Calculated properties

crystal  space group  system  measured  functional  remark  result
BaCa2Br6 (11-20) surface  P-31m, No. 162  3.7 Å thick film  -  WC  -  computed smallest direct gap 4.143 eV
Y2AgSe  Cmcm, No. 63  -  -  PBEsol  -  formation energy -1.1 eV per atom
BaMg3  P63/mmc  (10-11) surface, 8.2 Å film  -  optPBE-vdW  -  work function 3.1 eV
La2AsBi  R-3m  Sn substituting for Bi, 1 in 7  -  HSE06  -  substitution energy 1.5 eV
L12 NbRu3  -  Pt_Ru, substitution level 1/24  -  r2SCAN+SOC  -  substitution energy -1.2 eV
Hf2AsP (10-10) surface  R-3m, No. 166  5.3 Å thick film  -  PBEsol  -  density of states within about 0.2 eV of the Fermi level 0.733 states/eV per atom
Zr3Pt2PdZn3 (10-10) surface  P-62m, No. 189  6.2 Å thick film  -  r2SCAN+SOC  doubtful: it includes the strain energy of another functional's geometry  surface energy 2.1 J/m²
SrBi2O6  P-31m, No. 162  -  a = 5.541, c = 5.34 Å (diffraction)  r2SCAN  -  lattice constant a 5.586 Å; lattice constant c 5.368 Å
Mn2Fe10CoNi  Amm2, No. 38  -  -  MACE-MPA-0 (machine-learned potential)  -  elastic Debye temperature 375.6 K
In2Al3P3As2 (010) surface  Cm, No. 8  4.0 Å thick film  -  SOGGA  doubtful: it includes the strain energy of another functional's geometry  surface energy 0.6 J/m²
Mo4Cr3  P6/mmm  -  -  LDA  -  density of states within about 0.4 eV of the Fermi level 1.015 states/eV per atom
Mg2PbF6  P-31m  (10-11) surface, 10.3 Å film  -  PBEsol  -  electron affinity 2.6 eV
ZrPdSn (10-10) surface  P63/mmc, No. 194  12.1 Å thick film  -  r2SCAN+D3(BJ)  -  density of states within about 0.2 eV of the Fermi level 0.699 states/eV per atom
Hf2S3Se  Pm, No. 6  two-dimensional crystal, number of layers: 2  -  r2SCAN+rVV10  -  electron affinity 5.1 eV
Sc3Zr3MnAs2  P31m, No. 157  Mn_Sc×, relative to the pure elements, supercell of 27 atoms  -  PBEsol  -  formation energy 1.9 eV
Au3Ag2Bi3  P63/mcm, No. 193  Ag_Au×, relative to the pure elements, supercell of 32 atoms  -  r2SCAN+SOC  doubtful: the cells may differ in a second way, such as a distortion that only some of them made, so their differences needn't come from the stated change  formation energy 0.1 eV
TaNbCo2 (010) surface  P21/m, No. 11  7.8 Å thick film  -  MACE-MPA-0 (machine-learned potential)  -  surface energy 2.2 J/m²
Li4CuNCl2  Immm  (100) surface, 7.2 Å film  -  r2SCAN+D3(BJ)  -  ionization energy 3.4 eV
ScHf4Zn5 (110) surface  P4/mmm, No. 123  9.2 Å thick film  -  HSE06  doubtful: it includes the strain energy of another functional's geometry  surface energy 1.8 J/m²
Co2AsTe2  -  Sn_As in a sheet, substitution level 1/7  -  PBEsol  -  substitution energy 0.5 eV
CaY2Se4  P2/m, No. 10  Bi_Se (4-fold site), substitution level 1/16  -  r2SCAN  -  net spin moment of the cell 1 μB; largest spin moment on one atom 0.417 μB
TiFeIrGa (110) surface  F-43m, No. 216  8.4 Å thick film  -  vdW-DF2  -  magnetic moment 0.2 μB per atom
Ti6PtTe2  P-62m, No. 189  Pt_Te×, 27-site supercell  -  optB88-vdW  -  density of states within about 0.4 eV of the Fermi level 1.005 states/eV per atom
Y4RuCu3 (110) surface  P4/mmm, No. 123  12.0 Å thick film  -  r2SCAN+SOC  -  density of states within about 0.2 eV of the Fermi level 0.823 states/eV per atom